{"compound": "hexagonal Ta6FeGa2", "space_group": "P-62m", "method": "SevenNet-l3i5 (machine-learned potential)", "compression modulus [GPa]": 161}
{"compound": "tetragonal NaLiMnI4", "space_group": "I-4", "method": "GGA-PBEsol", "compression modulus [GPa]": 6}
{"compound": "cubic NbNi5", "space_group": "F-43m", "method": "MACE-MPA-0 (machine-learned potential)", "compression modulus [GPa]": 234}
{"compound": "orthorhombic FeSbO4", "space_group": "Cmmm", "method": "PET-OMat-S (machine-learned potential)", "compression modulus [GPa]": 176}
{"compound": "triclinic CuSiF6", "space_group": "P-1", "method": "GGA-PBEsol", "compression modulus [GPa]": 36}
{"compound": "triclinic CuInSnTe2Se2", "space_group": "P1", "method": "PET-MAD-S 1.6+D3(BJ) (machine-learned potential)", "compression modulus [GPa]": 33}
{"compound": "trigonal BaTa2O6", "space_group": "P-31m", "method": "GGA-PBEsol", "compression modulus [GPa]": 96}
{"compound": "monoclinic RbK4F5", "space_group": "C2/m", "method": "GGA-PBEsol", "compression modulus [GPa]": 32}
{"compound": "orthorhombic LaBiO2Te", "space_group": "Fmm2", "method": "MACE-MPA-0 (machine-learned potential)", "compression modulus [GPa]": 75}
{"compound": "rhombohedral Sc2O3", "space_group": "R-3c", "method": "MACE-MPA-0 (machine-learned potential)", "compression modulus [GPa]": 163, "experiment": "Sc2O3 (Ia-3): bulk modulus 188 GPa (isothermal)"}
{"compound": "Ga3NPSb", "space_group": "P3m1", "method": "GGA-PBEsol", "compression modulus [GPa]": 76}
{"compound": "hexagonal MgSc2B6", "space_group": "P6/mmm", "method": "r²SCAN", "compression modulus [GPa]": 182}
{"compound": "hexagonal Ca2Cu3Ge", "space_group": "P6_3/mmc", "method": "PET-MAD-S 1.6 (machine-learned potential)", "compression modulus [GPa]": 69}
{"compound": "HfZrS2Te2", "space_group": "P2/m", "method": "MACE-MPA-0+D3(BJ) (machine-learned potential)", "compression modulus [GPa]": 28}
{"compound": "LaPtGa2Al", "space_group": "Imm2", "method": "PET-OMat-S (machine-learned potential)", "compression modulus [GPa]": 87}
{"compound": "tetragonal CsBrF", "space_group": "I4/mmm", "method": "HSE06", "compression modulus [GPa]": 17}
{"compound": "Ga2AlN2P", "space_group": "P63mc", "method": "HSE06", "compression modulus [GPa]": 143}
{"compound": "monoclinic InSbS", "space_group": "C2/m", "method": "LDA", "compression modulus [GPa]": 21}
{"compound": "orthorhombic Ni3Fe2Cu3", "space_group": "Cmmm", "method": "r²SCAN", "compression modulus [GPa]": 182}
{"compound": "hexagonal Ru2CoNi", "space_group": "P-6m2", "method": "GGA-PBEsol", "compression modulus [GPa]": 288}
{"compound": "monoclinic Y3ScSi6Ge6", "space_group": "Cm", "method": "r²SCAN", "compression modulus [GPa]": 87}
{"compound": "orthorhombic TaW3Nb", "space_group": "Fmm2", "method": "PET-MAD-S 1.6 (machine-learned potential)", "compression modulus [GPa]": 191}
{"compound": "triclinic Sr2IrBiO6", "space_group": "P-1", "method": "MACE-MPA-0 (machine-learned potential)", "remark": "not the ground state; doubtful", "compression modulus [GPa]": 117}
{"compound": "tetragonal TaFe2Pt", "space_group": "I-4m2", "method": "MACE-MPA-0 (machine-learned potential)", "compression modulus [GPa]": 211}